Calculated properties

LiZn2ScO4 (space group I-42m) by r2SCAN => calculated smallest direct gap 3.325 eV
Ag2BaGeSSe3 (space group Cm), uniaxial [100] strain of -2.25%, laterally clamped by HSE06 => calculated smallest direct gap 1.597 eV, energy relative to the unstrained cell 1.805 meV/atom, uniaxial stress, positive in tension -0.985 GPa
ordered Ga0.25Al0.75Sb (space group P-43m) by GW (G₀W₀@PBE) => calculated smallest direct gap 1.282 eV
KHgF3 (space group Pm-3m) by GW (G₀W₀@PBE) => calculated smallest direct gap 5.264 eV
C3H3BrN2O3 (space group P21/m), +0.5% biaxial strain in the (100) plane by rVV10 => calculated smallest direct gap 2.871 eV
dimagnesium tricarbide (Mg2C3) (space group C2/m) by mTASK => calculated smallest direct gap 3.244 eV
AlScY2O6 (space group R-3) by QSGW => calculated smallest direct gap 7.563 eV, median energy of the optical transitions 11.97 eV
C12H28NiP2Se4 (space group P21/c), at 4.5 GPa by DD-RSH-CAM => calculated smallest direct gap 5.276 eV
Mo2SSe3 (space group P3m1) by r²SCAN+D3(BJ) => calculated smallest direct gap 1.214 eV
TiSn3Se8, sheet by MS0 => calculated smallest direct gap 0.885 eV
LiNbO3-type magnesium titanium trioxide (space group R3c), -2% isotropic strain within the (0001) plane by HSE06 => calculated smallest direct gap 5.411 eV, hole mass (harmonic mean over directions) 1.710 m_e, energy relative to the unstrained cell 10.62 meV/atom, mean in-plane stress, positive in tension -8.596 GPa; vs observed: unstrained MgTiO3 (R-3): band gap = 3.7 eV (298 K)
ZrTeSe4 (space group C2/m), -3% biaxial strain in the (100) plane by PBE0-1/3 => calculated smallest direct gap 1.986 eV
ordered Mg0.25Hg0.75S (space group R3m), +2.4% isotropic strain within the (0001) plane by GW (G₀W₀@r²SCAN) => calculated smallest direct gap 0.665 eV
selenious anhydride (SeO2) (space group Pmc21), +1.5% isotropic strain within the (100) plane by optB88-vdW => calculated smallest direct gap 4.120 eV
YLuH2O2S2 (space group Pm), +2.4% biaxial strain in the (001) plane by DSH => calculated smallest direct gap 4.965 eV, median energy of the optical transitions 8.887 eV
C4H6I2N2Zn (space group Cmcm) by HSE06+D3(BJ) => calculated smallest direct gap 5.093 eV
C4H7BrINTe2 (space group Cc), at 9 GPa by GLLB-SC => calculated smallest direct gap 2.235 eV
In2Al6As6BiSb (space group Cm), +3% [100]/[010] shear strain by HSE06 => calculated smallest direct gap 0.734 eV, energy relative to the unstrained cell 2.167 meV/atom, shear stress 0.888 GPa
C18H8N4O2 (space group C2/m), at 1 GPa by HSE06+D3(BJ) => calculated smallest direct gap 2.758 eV
TiLa3O4Cl5 (space group Pnma), -3% equibiaxial strain in (100), other strain components zero by PBEsol => calculated smallest direct gap 3.575 eV
C10H4N2S2 (space group P21/c) by r²SCAN+D3(BJ) => calculated smallest direct gap 1.990 eV
CH7N7O4 (space group Pc) by r²SCAN+D3(BJ) => calculated smallest direct gap 2.683 eV
beta-zinc pyrovanadate, -1.5% isotropic strain within the (001) plane by HSEsol => calculated smallest direct gap 4.055 eV
Al2InP3 (space group Imm2) by HSE06@PBE => calculated smallest direct gap 2.344 eV
TaLiS3 (space group Pnma), +3% equibiaxial strain in (010), other strain components zero by HSE06 => calculated smallest direct gap 1.772 eV
C4H12I4N2 (space group P-1) by LDA => calculated smallest direct gap 1.929 eV
PtNiO4 (space group P-3m1), uniaxial [0001] strain of -3%, laterally clamped by r²SCAN+SOC => calculated smallest direct gap 0.676 eV
germanium(II) iodide (GeI2) (space group P63mc) by HSE06 => calculated smallest direct gap 2.625 eV, hole mass (harmonic mean over directions) 1.308 m_e; vs observed: GeI2 (P-3m1): band gap = 2.59 eV (optical measurement)
ordered Sn0.125Si0.875 (space group P-4m2) by TPSS => calculated smallest direct gap 0.402 eV
ZnMg5S4TeSe (space group Pm) by MN12-SX => calculated smallest direct gap 2.339 eV
C8H7NO2 (space group P21) by LDA => calculated smallest direct gap 2.437 eV
InAgOS (space group P21/c), cell parameters taken from AgGaOS by GW (G₀W₀@r²SCAN) => calculated smallest direct gap 1.476 eV, median energy of the optical transitions 5.866 eV